Compound  Space group  Case  Functional  Remark  Result  experiment
KLiWO4  I-4  -  GGA-PBEsol  -  electron effective mass m* 0.80 mₑ  -
PuCl<sub>3</sub> (plutonium trichloride)  P6<sub>3</sub>/m, No. 176  -  HSE  -  net magnetic moment μ 1.25 Bohr magnetons per atom  -
LaV2Si2C  P4/mmm  -  MACE-MPA-0 (machine-learned potential)  -  shear modulus (VRH average) 88.47 GPa; E<sub>Hill</sub> 220.9 GPa; C11 284.1 GPa; C12 111.3 GPa; C13 78.13 GPa; C33 230.1 GPa  -
Cu<sub>3</sub>AgNb<sub>4</sub>O<sub>12</sub>  P1, No. 1  at p = 2.5 GPa  r²SCAN  -  electron effective mass m* 0.98 mₑ  -
La<sub>2</sub>CrAlO<sub>6</sub>  P4/mmm, No. 123  -  MACE-MPA-0 (machine-learned potential)  not the ground state  mean atomic volume 11.6 Å3/atom  -
ordered Hf<sub>0.5</sub>Zr<sub>0.5</sub>IrCoIn  P-4m2, No. 115  (001) plane strained biaxially by -2.4%  PBEsol+DMFT  -  maximum long-time d-shell magnetic moment in the paramagnetic phase 0.738 μB; maximum instantaneous local moment of a d shell 1.536 μB; mass enhancement factor 2.215  -
PbFCl-type BaFI  -  -  GGA-PBEsol  -  mean atomic volume 27.7 Å3/atom  volume = 28.74 Å³/atom (diffraction)
RhNi<sub>3</sub>  Pmmn, No. 59  -  MACE-MPA-0 (machine-learned potential)  without LO-TO splitting  top zone-centre optical mode 251 cm⁻¹  -
HgAlBr<sub>4</sub>  P-1, No. 2  -  HSE06+D3(BJ)  -  calculated lowest direct band-gap energy E<sub>dir</sub> 3.484 eV; harmonic mean of the directional hole effective masses 1.168 mₑ  -
MgZr<sub>4</sub>N<sub>5</sub>  Immm, No. 71  (001) plane strained biaxially by +1.5%  AM05  -  calculated bandgap energy 0.00 eV  -
ScAl6GaN8  P3m1  -  SevenNet-0+D3(BJ) (machine-learned potential)  -  bulk modulus B 198 GPa  -
Mn<sub>2</sub>CuIn  F-43m, No. 216  -  SevenNet-l3i5 (machine-learned potential)  -  bulk modulus B 58 GPa  -
BaPbTi<sub>2</sub>O<sub>6</sub>  Amm2, No. 38  -  LDA  doubtful: it includes the strain energy of another functional's geometry  heat of formation -3.04 eV per atom  -
FeGa<sub>3</sub> (iron trigallide)  P4<sub>2</sub>/mnm, No. 136  +1.5% strain along [100], no Poisson relaxation  HSE  -  calculated bandgap energy 0.95 eV  -
K<sub>2</sub>PdSe<sub>2</sub>  Cmc2<sub>1</sub>, No. 36  in the K<sub>2</sub>PdS<sub>2</sub> lattice  r²SCAN  -  calculated bandgap energy 1.27 eV  -
CoGe2F6  P-1  on the lattice of CrGe2F6  r²SCAN+rVV10  -  largest local magnetic moment (spin contribution) 2.770 μB  -